Simulation summary

## Li6O2ClBr [P4/mmm], +2% biaxial strain in the (001) plane
r²SCAN results
m_e*: 0.44 m₀

## Hf₂Sn₂SeS₇ [P1, No. 1], (001) plane strained biaxially by +1.5%
GGA-PBEsol results
atomic volume: 20.6 Å^3/atom

## MnCoSn₂O₆ [R3, No. 146]
GGA-PBE results
theoretical E_g: 0.00 eV

## rock-salt YBi [Fm-3m]
PBE+SOC results
electronic density of states near the Fermi level (within about 0.2 eV): 0.183 states/eV per atom
average band velocity magnitude at E_F: 6.882 10⁵ m/s

## t-Te, (101̄0) plane strained biaxially by +1.5%
r2SCAN+rVV10 results
strain-induced change in total energy: 2.364 meV atom⁻¹
average in-plane stress (tensile positive): 0.738 GPa

## 2H-AgGaO2 [P63/mmc], -3.6% biaxial strain in the (0001) plane, other dimensions held
PBE+D3 results
hole effective mass m_h* harmonically averaged over directions: 1.246 m₀

## K₃Mn₂NiF₉ [P6₃/mmc, No. 194]
r²SCAN results
net magnetic moment μ: 0.00 μB/atom

## SiGe [P3̄m1, No. 164], (0001) plane strained biaxially by +4.5%
PET-OMAD-S (machine-learned potential) results
remark: without LO-TO splitting
highest phonon wavenumber at q = 0 (without LO–TO splitting): 427 cm-1
experiment: Si0.5Ge0.5 (diamond-type random alloy, Fd-3m): highest zone-centre phonon 490 cm⁻¹ (film, 300 K, Raman scattering)